DFT results

PBE0-1/3 predicts that BeCN$_{2}$ (I$\bar{4}$m2) has a computed direct band gap of 7.048 eV.

r2SCAN predicts that TiRuO3 (R-3) has a computed direct band gap of 0.749 eV.

HSE12 predicts that AgCuZnSiSe4 (I-4) (+1% biaxial strain in the (100) plane, other dimensions held) has a computed direct band gap of 1.755 eV, an energy difference ΔE with respect to the unstrained lattice of 1.837 meV atom⁻¹ and a mean biaxial stress (tension positive) of 1.259 GPa.

LDA gives IrMgNaH$_{6}$ (F$\bar{4}$3m) a computed direct band gap of 3.592 eV.

Experimentally, unstrained GaSe (P63/mmc) has a smallest direct gap of 1.97 eV (powder, diffuse reflectance). HSE06+D3 gives beta-gallium selenide (P6$_{3}$/mmc) (uniaxial strain ∥ [1$\bar{1}$00]: -1.5%) a computed direct band gap of 2.086 eV, an energy difference ΔE with respect to the unstrained lattice of 1.928 meV atom⁻¹ and a longitudinal stress in uniaxial tension (+) or compression (−) of -1.467 GPa.

HSE06 gives GaSrPO (P3m1) a computed direct band gap of 2.983 eV.

HSE06 predicts that SnCdAg$_{2}$STe$_{3}$ (Cm) (uniaxial strain ∥ [010]: -2%) has a computed direct band gap of 0.410 eV.

In the lab, In0.75Ga0.25As (alloy, F-43m) shows a band gap of 0.57 eV (12 K, band-to-band photoluminescence peak). HSE06 predicts that famatinite-type GaIn$_{3}$As$_{4}$ has a computed direct band gap of 0.535 eV.

HSE12s gives Sr$_{2}$LiAsO (P4/mmm) a computed direct band gap of 0.509 eV and a hole effective mass (harmonic mean over directions) of 0.201 m_0.

r2SCAN predicts that Ce$_{2}$N$_{2}$Se (P$\bar{3}$m1) (-1% (0001) biaxial strain) has a computed direct band gap of 1.165 eV.

HSEsol+SOC gives TlLiNa$_{2}$Cl$_{6}$ (Fm$\bar{3}$m) a computed direct band gap of 2.854 eV.

In the lab, unstrained KTaO3 (Pm-3m) shows a smallest direct gap of 4.35 eV (single crystal, spectroscopic ellipsometry). ωB97X gives cubic potassium tantalate (+1.5% axial strain along [110] at fixed cross-section) a computed direct band gap of 8.990 eV.

HISS predicts that SnGeO$_{2}$ (P4/nmm) (uniaxial strain ∥ [100]: +2%) has a computed direct band gap of 2.979 eV.

GLLB-SC gives sodium tin bromide (Cmc2$_{1}$) a computed direct band gap of 3.931 eV.

As measured, MgGeP2 (sphalerite, F-43m) has a band gap of 2.0 eV. r2SCAN predicts that magnesium germanium phosphide (P$\bar{4}$m2) has a computed direct band gap of 0.593 eV.

HSE06 predicts that Al$_{2}$PSb (Pmc2$_{1}$) (+2.4% axial strain along [001] at fixed cross-section) has a computed direct band gap of 1.479 eV.

HSE06 predicts that LaCaSbTe (R3m) has a computed direct band gap of 1.568 eV.

HSE06 gives Y$_{2}$MgSiO$_{6}$ (I4/m) (lattice parameters set to MgLa$_{2}$SiO$_{6}$ values) a computed direct band gap of 5.224 eV.

PBEsol gives YLaO$_{4}$ (Cm) a computed direct band gap of 3.815 eV.

Hartree-Fock predicts that AlIrTaLi (F$\bar{4}$3m) (P = 8 GPa) has a computed direct band gap of 7.216 eV.

PBEsol+D3 gives AuBa$_{2}$P (Fm$\bar{3}$m) (+1.5% (111) biaxial strain) a computed direct band gap of 0.728 eV.

LDA predicts that K2PbSnCl6 (No. 146) has a computed direct band gap of 2.480 eV.

AM05 predicts that Cd$_{2}$YAsO$_{6}$ (R3) has a computed direct band gap of 1.899 eV.

GW (G₀W₀@HSE06) predicts that Bi2WO6 (Aea2) has a computed direct band gap of 3.748 eV.

PBEsol gives CaSrBa$_{2}$O$_{4}$ (P2/m) a computed direct band gap of 2.257 eV.

HSE06 predicts that Mg2ZnAs2 (P3m1) (-2.25% biaxial strain in the (0001) plane, other dimensions held) has a computed direct band gap of 1.814 eV.

HSE06+D3(BJ) predicts that tellurantimony (antimony telluride) (uniaxial strain ∥ [1$\bar{1}$00]: +0.8%) (remark: doubtful: the gap is so narrow that the bands may be crossed or inverted) has a computed direct band gap of 0.134 eV.

r2SCAN gives Al$_{3}$In$_{3}$PSb$_{5}$ (P3m1) (lattice parameters set to In$_{3}$Al$_{3}$PAs$_{5}$ values) a computed direct band gap of 0.182 eV.

PBEsol0 gives In2BiSbSe4Te2 (Cm) a computed direct band gap of 1.416 eV.

In experiments on unstrained MgTe (F-43m), the band gap is 3.5 eV (quoted in the Experimental column of Table 1). AM05 predicts that NiAs-type MgTe (P63/mmc) (+1.5% biaxial strain in the (0001) plane) has a computed direct band gap of 1.556 eV.

optPBE-vdW predicts that Ba4SiGeS4Se4 (Pm) (+1.5% uniaxial strain along [010], other dimensions held) has a computed direct band gap of 2.174 eV.

Measurements on ZnMgO2 (alloy, P63mc) find a band gap of 4.5 eV (film). HSE06 gives ZnMgO$_{2}$ (Cmmm) a computed direct band gap of 3.782 eV.